Simulation summary

MgTiWO6 (space group R3) / r2SCAN / density: 5.66 g/cm³ / energy above competing phases: 99 meV/atom / cohesive energy: 6.27 eV/atom
Ba4SbPO (space group I4mm, no. 107) / r2SCAN+rVV10 / volume: 34.0 Å³/atom
Pb4NiS4 (space group P-43m, no. 215) / r2SCAN with spin-orbit coupling / band gap by r2SCAN with spin-orbit coupling: 0.35 eV
BaAl2Si2O8 (barium aluminum silicate) (space group P2_1/c, no. 14) / Boltzmann equation in the hybrid HSE06 / share of the lattice thermal conductivity that is tunnelling between modes at 300 K by the Boltzmann equation in HSE06: 14.73 % / ratio of the best direction's lattice thermal conductivity to the worst's at 300 K by the Boltzmann equation in HSE06: 1.23 / mean width of the phonons, as a share of their frequency, at 300 K by the Boltzmann equation in HSE06: 1.49 %
Hf3Ti2SnB8 (space group P-6m2, no. 187) / r2SCAN / energy of formation: -0.98 eV/atom
Rb2GeH2 (space group P-1, no. 2) / r2SCAN / shear modulus: 3 GPa / Young's modulus: 8 GPa
LaScSe3 (space group Pnma, no. 62) / HSE06 / theoretical band gap: 2.26 eV
HfNb2Te9 (space group P2_1/m, no. 11) / vdW-DF-cx / volume: 27.0 Å³/atom
orthorhombic perovskite sodium magnesium hydride / HSE06 (remark: with a line 66% as strong at 361 cm⁻¹) / strongest Raman line above 50 cm⁻¹ in HSE06: 555 cm⁻¹
Ti2NbCN2 (space group P6_3mc, no. 186) / PBEsol / shear modulus: 188 GPa / Young's modulus: 468 GPa
LaTaO4 (lanthanum orthotantalate) (space group P2_1/c, no. 14) / HSE06 / theoretical least direct gap: 5.03 eV
WB2 (space group Pmmn) / r2SCAN / net moment: 0.00 μB/atom
MgTe8 (space group P1, no. 1) / r2SCAN+rVV10 / density: 5.79 g/cm³ / cohesive energy: 2.57 eV/atom
CdZnSn2Sb4 (space group I-4) / Meep, on r2SCAN+rVV10 with the gap of HSE06 / wire-grid extinction ratio at 193 nm: 12.6 dB / wire-grid transmittance at 193 nm: 30 %
γ-BiBO / r2SCAN / density: 6.17 g/cm³ / energy above competing phases: -14 meV/atom / cohesive energy: 6.09 eV/atom; vs experiment: BiB3O6 (α, C2): density = 5.033 g/cm³ (single crystal)
Pb4Hf3TiO12 (space group Pc) / HSE06 / theoretical band gap: 3.94 eV
V2O5 (vanadia) (space group P4/n, no. 85), temperature: 900, bands: hse06, carriers: electrons, doping: 19 / AMSET without the carriers' screening of phonons (r2SCAN's bands fitted to HSE06's, with spin-orbit coupling) / Seebeck coefficient with 10¹⁹ electrons per cm³ at 900 K by AMSET: -511 μV/K / peak power factor with electrons at 900 K by AMSET: 4.9 μW/(cm K²) / peak power factor with electrons at 900 K by AMSET along the best axis: 7.3 μW/(cm K²) / ratio of the best axis's peak power factor with electrons at 900 K by AMSET to the worst axis's at that doping: 69.8 / peak figure of merit with electrons at 900 K for an assumed lattice: 0.36
LiBe2GaSe4 (space group I-4) / r2SCAN+rVV10 / energy of formation: -0.96 eV/atom
AlSbO4 (aluminium antimonate) (space group Cmmm, no. 65), temperature: 300 / r2SCAN / lattice thermal conductivity along c at 300 K by the Boltzmann equation in r2SCAN: 58.74 W/(m K) / ratio of the lattice thermal conductivity to the linear expansion at 300 K in r2SCAN: 9.94 MW/m
RaSr2PbTe4 (space group Cmmm, no. 65) / r2SCAN+rVV10 / shear modulus: 21 GPa / Young's modulus: 53 GPa
YRh4Cd (space group F-43m, no. 216) / r2SCAN / net moment: 0.00 μB/atom
Sr2Fe2O5 (space group Ima2) / r2SCAN+U / net moment: 0.00 μB/atom
CrO2 (chromium(IV) oxide) (space group Pbca, no. 61) / r2SCAN+U / bulk modulus: 212 GPa; vs experiment: CrO2 (P42/mnm): bulk modulus = 235 GPa (powder, high-pressure X-ray diffraction)
VBO4 (space group P-43n, no. 218) / r2SCAN / energy of formation: -2.47 eV/atom
LaGd4Y3O8Te2F4 (space group P4mm, no. 99) / HSE06 / theoretical least direct gap: 2.43 eV
Ga11SiO18 (space group Cm, no. 8) / r2SCAN / density: 5.66 g/cm³ / energy above competing phases: 61 meV/atom / cohesive energy: 5.00 eV/atom / states at Fermi level: 0.04 per eV per atom
Bi2Ni2O7 (space group R-3m, no. 166) / r2SCAN+U / density: 8.43 g/cm³ / energy above competing phases: 190 meV/atom / states at Fermi level: 0.45 per eV per atom
ZnGa2SiN4 (space group I-4, no. 82), temperature: 300, bands: hse06, doping: 19 / r2SCAN's bands fitted to HSE06's (with spin-orbit coupling) / band gap of the bands used, in HSE06 with spin-orbit coupling, negative for an overlap: 3.72 eV
tetrafluoromethane phase II / optB86b-vdW / density: 2.25 g/cm³ / energy above competing phases: -1079 meV/atom
Pb3GeO4 (space group I-43m, no. 217) / r2SCAN / theoretical band gap: 0.00 eV
CaInGaO4 (space group P2_1/c, no. 14) / HSE06 / volume: 11.4 Å³/atom
La3AlTiS7 (space group P6_3, no. 173) / r2SCAN / volume: 23.2 Å³/atom